Computed values

CsGdO2 in P63/mmc by DFT (r2SCAN) → net spin moment 0.00 μB per atom
Fe4SiO5(PO4)F in No. 31 by r2SCAN+U → site magnetic moment (max.) 3.84 μB, spontaneous magnetization 0.00 T, energy change from FM to the most stable non-FM ordering -53 meV per magnetic atom
Ba2Sb2As in No. 69 by DFT (PBE) → mean atomic volume 34.8 Å³/atom
Ti2MoZn in No. 225 by DFT (r2SCAN) → formation energy -0.18 eV/atom
CuGaI4 in I-4 by r2SCAN+rVV10 → mean atomic volume 35.2 Å³/atom; vs experiment: volume = 35.91 Å³/atom (diffraction)
CuScP2Se6 in No. 163 by hybrid DFT (HSE06) → calculated minimum direct energy gap 1.96 eV
NiCr2S4 in No. 12 by DFT (PBE) → site magnetic moment (max.) 2.21 μB, spontaneous magnetization 0.00 T, magnitude of the spin polarization at the Fermi level 0.0 %, energy change from FM to the most stable non-FM ordering -43 meV per magnetic atom; vs experiment: ordered moment = 2 μB (monoclinic, for Cr, neutron diffraction)
GdCu2Sn2 in No. 129 by DFT (r2SCAN) → site magnetic moment (max.) 7.15 μB, spontaneous magnetization 0.00 T, magnitude of the spin polarization at the Fermi level 0.0 %, energy change from FM to the most stable non-FM ordering -12 meV per magnetic atom